Computed values

With r2SCAN, we obtain for Nb2Sn3Pb (Fdd2) a bulk modulus of 100 GPa. With MACE-MPA-0 (machine-learned potential), we obtain for L12 PtAu3 (Pm-3m) a bulk modulus of 159 GPa. Calculations on rutile HfO2 (P42/mnm) with PBE0 yield a bulk modulus of 227 GPa. In the lab, HfO2 (PbCl2 type, Pnma) shows a bulk modulus of 340 GPa. With r2SCAN+D3(BJ), we obtain for Bi2Te2Se (C2/m) a bulk modulus of 30 GPa. Experiment gives Bi2Te2Se (alloy, R-3m) a bulk modulus of 38.3 GPa (synchrotron powder diffraction). Calculations on AuAg4Zn4 (I4/mmm) with SevenNet-0 (machine-learned potential) yield a bulk modulus of 89 GPa. With MACE-MPA-0+D3(BJ) (machine-learned potential), we obtain for Lu6IrO12 (R-3) a bulk modulus of 158 GPa. With PET-OMat-S (machine-learned potential), we obtain for BaMg2AuZn (I4mm) a bulk modulus of 38 GPa. With MACE-MPA-0 (machine-learned potential), we obtain for K2LiBP2 (C2/m) a bulk modulus of 26 GPa. Calculations on Ti3Co2Cu (P-3m1) with EAM (force field) yield a bulk modulus of 124 GPa. Calculations on Cs2InCrI6 (Fm-3m) with PBEsol (remark: not the ground state) yield a bulk modulus of 18 GPa. Calculations on Co7Ag3 (Amm2) with EAM (force field) yield a bulk modulus of 149 GPa. Calculations on In2Se5 (I4/m) with PET-MAD-S 1.6 (machine-learned potential) yield a bulk modulus of 21 GPa. With r2SCAN, we obtain for Mg4As3P5 (P1) a bulk modulus of 55 GPa. With MACE-MPA-0 (machine-learned potential), we obtain for Y8CoCu3S4 (Cm) a bulk modulus of 79 GPa. Calculations on Co5Cu2 (P3m1) with EAM (force field) yield a bulk modulus of 160 GPa. With MACE-MPA-0 (machine-learned potential), we obtain for NbNi2 (Cmcm) a bulk modulus of 168 GPa. With PET-OMat-S (machine-learned potential), we obtain for Nb6WCN6 (P3m1) a bulk modulus of 321 GPa. With PBEsol, we obtain for Fe3CoPtNi3 (Fmmm) a bulk modulus of 225 GPa. Calculations on Ta2RuNiSn2 (I-42d) with PBEsol yield a bulk modulus of 174 GPa. Calculations on InAlSe2 (P-1) with PET-OMat-S (machine-learned potential) yield a bulk modulus of 11 GPa. With PET-OMat-S (machine-learned potential), we obtain for NbW2Rh3Al6 (Cmmm) a bulk modulus of 171 GPa. With vdW-DF2, we obtain for ZnSe (Cmc21) a bulk modulus of 46 GPa. As measured, ZnSe (F-43m) has a bulk modulus of 61.8 GPa. Calculations on SrAuZn2Ge (Fmm2) with r2SCAN yield a bulk modulus of 73 GPa. Calculations on Y3PdAl3Si2 (P-62m) with PBEsol yield a bulk modulus of 102 GPa.